DFT results

r2SCAN meta-GGA gives Bi$_2$TeO$_6$ (space group No. 19) a net spin moment of 0.0 μ_B/atom. r2SCAN meta-GGA predicts that Lu$_8$O$_{11}$(3$\bar{1}$1) surface (space group No. 1) has a surface energy σ of 1.1 J m⁻². r2SCAN meta-GGA predicts that Ti$_{19}$S$_{20}$ (space group No. 8) has an average volume per atom of 15 Å^3/atom. r2SCAN+rVV10 predicts that SbP$_8$ (space group No. 12) has a density ρ of 3.17 g/cm3, an energy relative to competing phases of 21 meV per atom, an E$_{coh}$ per atom of 3.44 eV per atom and a D(E$_F$) of 0.06 per eV per atom. r2SCAN meta-GGA gives Zn$_2$PtO$_4$ (space group No. 8) a density ρ of 8.28 g/cm3, an energy relative to competing phases of 13 meV per atom and an E$_{coh}$ per atom of 4.07 eV per atom. r2SCAN meta-GGA predicts that CaThBi$_2$(110) surface (space group No. 123) has a surface energy σ of 0.5 J m⁻². r2SCAN meta-GGA gives Li$_4$Mg$_7$Co$_2$Ni$_{12}$Cu$_4$Bi$_{16}$ (space group No. 166) an average volume per atom of 20 Å^3/atom. r2SCAN+rVV10 predicts that Lu$_4$SbAs$_3$H (space group No. 8) (no spin) has an E$_f$ of -1.2 eV per atom. DFT (PBEsol) predicts that BaZr$_4$Re$_3$Bi (space group No. 129) has a net spin moment of 0.0 μ_B/atom. r2SCAN meta-GGA gives Mo3As (space group Pm-3n) an average volume per atom of 15 Å^3/atom. r2SCAN meta-GGA gives Ta4B2C3 (space group P-6m2) a net spin moment of 0.0 μ_B/atom. r2SCAN meta-GGA predicts that KNa$_3$Al$_4$Te$_6$ (space group No. 12) has a calculated E$_g$^dir of 2.14 eV. r2SCAN meta-GGA gives Cu$_2$CdGeTeS$_3$ (space group No. 8) an E$_f$ of -0.4 eV per atom. r2SCAN meta-GGA predicts that ErCuOS (space group No. 166) has an E$_f$ of -2.3 eV per atom. r2SCAN+rVV10 predicts that Ra$_2$P$_2$S$_6$ (space group No. 2) (no spin) has an average volume per atom of 26 Å^3/atom. HSE06 hybrid DFT predicts that cubic Y$_2$O$_3$ (space group No. 206) has a calculated E$_g$^dir of 5.71 eV. Experiment gives it an optical gap of 5.61 eV (polycrystal, Tauc analysis of the UV absorption edge).